First-principles data

Cu2InGaS4 (I-42m) (at 3 GPa) was studied in DFT-PBEsol, where its volume equals 18.8 Å³ per atom.

Sn4Si9C (Cm) (-0.8% uniaxial strain along [001]) was studied in HISS+SOC, where its volume equals 21.2 Å³ per atom.

PtMn5 (P-62m, hexagonal) was studied in hybrid DFT (HSE06), where its volume equals 11.0 Å³ per atom.

Within hybrid DFT (HSE06), Sn2Ba3O7 (Cmmm, orthorhombic) (-0.8% biaxial strain parallel to (100)) is found to have a volume of 15.8 Å³ per atom.

In2Ag5 (Cccm, orthorhombic) was studied in PET-OMat-S (machine-learned potential), where its volume equals 19.9 Å³ per atom.

RuOsZr8 (P-1, triclinic) was studied in hybrid DFT (HSE06), where its volume equals 20.7 Å³ per atom.

CdGeMg2O4 (Pmm2, orthorhombic) was studied in vdW-DF-cx (remark: doubtful: it relaxed to a cell whose proportions differ from the given one's by over 8%), where its volume equals 12.8 Å³ per atom.

Within DFT-PBEsol, AgKCl3 (R-3c, rhombohedral) (initial space group R-3c) is found to have a volume of 24.8 Å³ per atom.

FeCuBr2I2 (P1, triclinic) (+1% biaxial strain parallel to (001)) was studied in MACE-MPA-0 (machine-learned potential), where its volume equals 37.5 Å³ per atom.

Measurements on NiS2 (Pa-3) find a volume of 15.32 Å³/atom (295 K, diffraction). nickel disulphide (P-3m1, trigonal) was studied in DFT (LDA) (remark: doubtful: it relaxed to a cell whose proportions differ from the given one's by over 8%), where its volume equals 13.9 Å³ per atom.

Within MACE-MPA-0 (machine-learned potential), Ca4Zn2N2BiSb (P4/mmm) is found to have a volume of 21.0 Å³ per atom.

Sc4SbTe4 (C2/m, monoclinic) (ε_[001] = -2%, uniaxial) was studied in hybrid DFT (HSE06), where its volume equals 27.4 Å³ per atom.

Within DFT-PBEsol, CoIr2Nb (Cmcm, orthorhombic) is found to have a volume of 13.7 Å³ per atom.

LiScSeTe (R3m) was studied in DFT-PBEsol, where its volume equals 28.4 Å³ per atom.

AgAlSiTe2Se2 (P1) was studied in DFT (r2SCAN), where its volume equals 28.5 Å³ per atom.

ordered ZrS0.5Se1.25Te0.25 (P3m1, trigonal) was studied in rev-vdW-DF2, where its volume equals 25.0 Å³ per atom.